DFT results

At the r²SCAN level, Hg4ZnS3Se2 (R3m) (remark: without LO-TO splitting) shows a top zone-centre optical mode of 311 cm-1.
At the GW (G0W0@r²SCAN) level, GaAl₂As₃ (I4̄m2, No. 119) shows a calculated E_g (direct) of 2.274 eV.
At the PBEsol+D3 level, rock-salt magnesium selenide (Fm3̄m, No. 225) (-1.2% uniaxial strain along [001]) shows an energy relative to the unstrained structure of 1.322 meV atom⁻¹ and a uniaxial normal stress (compression negative) of -1.763 GPa.
According to PBEsol, Mg2PN3 (Cmc21) (+2% biaxial strain in the (100) plane) has an energy relative to the unstrained structure of 7.389 meV atom⁻¹ and a mean in-plane stress (negative in compression) of 5.591 GPa.
According to r²SCAN, FrAgCu₂Se₂ (C2/m, No. 12) (+1% biaxial strain in the (010) plane) has an a-axis lattice constant of 10.03 Å, a lattice constant b of 5.309 Å, a lattice constant c of 7.356 Å, a crystallographic density D_x of 5.223 g/cm³, a nearest-neighbor distance averaged over all atoms of 2.564 Å and a shortest Se–neighbor distance in the first coordination shell of 2.278 Å.
According to MACE-MPA-0 (machine-learned potential), Ti₄Cu (I4/m, No. 87) has a ΔH_f of -0.02 eV atom⁻¹.
At the optB88-vdW level, Na₂TeI₆ (P3̄1m, No. 162) (on the lattice of Ag2TeI6) shows a min. optical phonon freq. at Γ (imag. as negative) of 28.96 cm-1.
According to r²SCAN, IrRh (P6̄m2, No. 187) has a volume per atom of 14.1 Å³ per atom.
At the HSE06 level, Na₂BeGeSe₃S (P1, No. 1) shows a calculated electronic band gap of 3.18 eV.
According to HSE03+SOC, rock-salt TaC (Fm-3m) (+1.6% biaxial strain in the (110) plane) has a DOS near E_F (about ±0.2 eV) of 0.269 states/eV per atom, a ⟨v_F⟩ of 11.12 10⁵ m/s and a mean in-plane stress (negative in compression) of 10.92 GPa.
According to LDA, SrMg2As2 (P-3m1) (remark: doubtful: it includes the strain energy of another functional's geometry) has a ΔH_f of -0.99 eV atom⁻¹.
At the HSE06 level, V5Ge (Cmmm) (at 5 GPa) shows a calculated electronic band gap of 0.00 eV.
According to rev-vdW-DF2, Pd9InSn2 (P-3m1) has a DOS near E_F (about ±0.4 eV) of 0.635 states/eV per atom.
According to vdW-DF2, YCuIn (C2/m, No. 12) has a volume per atom of 23.5 Å³ per atom.
According to optB86b-vdW, HfTaN (Cmmm, No. 65) (remark: doubtful: it includes the strain energy of another functional's geometry) has a ΔH_f of -1.15 eV atom⁻¹.
At the HSE06 level, Mo2WRu3Ni6 (C2/m) (-3.6% biaxial strain in the (001) plane, other dimensions held) shows a DOS near E_F (about ±0.4 eV) of 0.504 states/eV per atom, an energy relative to the unstrained structure of 76.59 meV atom⁻¹ and a mean in-plane stress (negative in compression) of -30.55 GPa.
At the B3LYP level, Rb2PtSe2 (Immm) shows a volume per atom of 31.4 Å³ per atom.
According to HSE06, vacancy-ordered double perovskite rubidium hexabromotellurate (Fm3̄m, No. 225) has a calculated E_g (direct) of 2.946 eV.
At the LDA level, InGa3P3Sb (P3m1) shows a compression modulus of 71 GPa.
At the rev-vdW-DF2 level, Ti₆BSb₂ (P6̄2m, No. 189) shows a DOS near E_F (about ±0.2 eV) of 0.489 states/eV per atom.
In experiments on CdSe0.6Te0.4 (hexagonal, P63mc), the band gap is 1.55 eV (film, optical absorption). According to PBEsol, Cd5Se3Te2 (R3m) (-1.5% uniaxial strain along [0001]) has a calculated E_g (direct) of 0.158 eV.
According to EAM (force field), TaNi₅ (Cmmm, No. 65) (-0.75% biaxial strain in the (001) plane) has a volume per atom of 11.5 Å³ per atom.
At the EAM (force field) level, Ti₃TaMoAl (I4/mmm, No. 139) (remark: doubtful: it relaxed to a cell whose proportions differ from the given one's by over 8%) shows a compression modulus of 124 GPa.
According to r²SCAN, TaWMoC₃ (R3, No. 146) has a room-temperature resistivity of 22.5 micro-ohm cm.